DFT (PBEsol) predicts that TaPd2Zn (P4/mmm) has a density of states within about 0.2 eV of the Fermi level of 0.477 states/eV per atom, a shear modulus (Hill average) of 80.96 GPa, a Young's modulus (Hill average) of 213.2 GPa, an elastic constant C11 of 327.1 GPa, an elastic constant C12 of 104.7 GPa and an elastic constant C13 of 159.2 GPa. DFT (PBEsol) gives RbNaS (P4/nmm) a volume of 27.2 Å³/atom. In the lab, RbNaS (P4/nmm) shows a volume of 27.78 Å³/atom (diffraction).